KRb3Ni2O4 (Amm2) was studied in SevenNet-0+D3(BJ) (machine-learned potential), where its transverse acoustic velocity vT in polycrystalline form equals 1.832 km s⁻¹ and its Debye temperature derived from elastic moduli equals 218.3 K.
Within DFT (LDA), a (10-10) slab of ZrN (P63/mmc) (film 8.2 angstroms in thickness) (remark: doubtful: it includes the strain energy of another functional's geometry) is found to have a surface energy of 2.59 J m-2.
BaPtP (P213) was studied in DFT (PBE), where its a equals 6.596 Å. In experiments on it, a = 6.533 Å (cubic LaIrSi-type, 300 K, powder X-ray diffraction).
A (10-10) slab of CdZn2Se3 (P63mc) (film 10.6 angstroms in thickness) was studied in DFT (r2SCAN), where its calculated band gap equals 1.78 eV.
Y4InAlN6 (P3m1) was studied in DFT (LDA), where its calculated largest energy gap near the Fermi level equals 0.645 eV and its calculated HOMO-LUMO gap equals 0.645 eV.
Within revPBE+D3(BJ), the (0001) surface of hcp Au (P63/mmc) (7.3 Å film) (remark: doubtful) is found to have a DOS within ~0.2 eV of EF of 0.315 states/eV per atom.
The (11-20) surface of CuPt-ordered Ga2PAs (R3m) (5.9 Å film) was studied in PBE0@PBE, where its E_vac − E_CBM equals 4.38 eV.
Hf_Nb in double perovskite Ba2ScNbO6 (1 out of 4) was studied in DFT (r2SCAN) (remark: doubtful), where its total spin moment ms of the cell equals 0.332 Bohr magnetons and its maximum spin magnetic moment on a single atom equals 0.028 Bohr magnetons.
A (0001)-oriented slab of ScCd3 (≈7 Å thick, Cd → Hg substitution at the outermost Cd sites) was studied in DFT (PBEsol) (remark: doubtful), where its DOS within ~0.2 eV of EF equals 0.569 states/eV per atom.
A (110) slab of alpha-Cr (film 10.0 angstroms in thickness) was studied in optB88-vdW (remark: doubtful: it includes the strain energy of another functional's geometry), where its surface energy equals 3.42 J m-2. In the lab, Cr (Im-3m) shows a mean surface energy of 2.3 J/m² (solid at melting point).
Zr_Ti (q = 0) in Pb2ZrTiO6 (Imm2) (40 atoms per supercell, pure elements as reference) was studied in DFT (PBE), where its energy of formation equals -0.78 eV.
Pt (Fm-3m) was studied in WC (remark: doubtful), where its DOS within ~0.4 eV of EF equals 1.491 states/eV per atom.
Cu_i (q = 0) in ZnSiN2 (P3m1) (supercell size: 36 atoms) was studied in DFT (PBEsol), where its total spin moment ms of the cell equals 1 Bohr magnetons and its maximum spin magnetic moment on a single atom equals 0.229 Bohr magnetons.
Within PET-OMat-S+D3(BJ) (machine-learned potential), Zr3SiGe2N8 (C2) is found to have a mean atomic volume of 12.4 Å³ per atom.
The (110) surface of rock-salt TiC (Fm-3m) (9.2 Å film) was studied in DFT (LDA), where its DOS within ~0.2 eV of EF equals 0.398 states/eV per atom.
The (010) surface of Ti2Nb3CN4 (Immm) (6.5 Å film) was studied in DFT (PBEsol), where its surface energy equals 1.60 J m-2.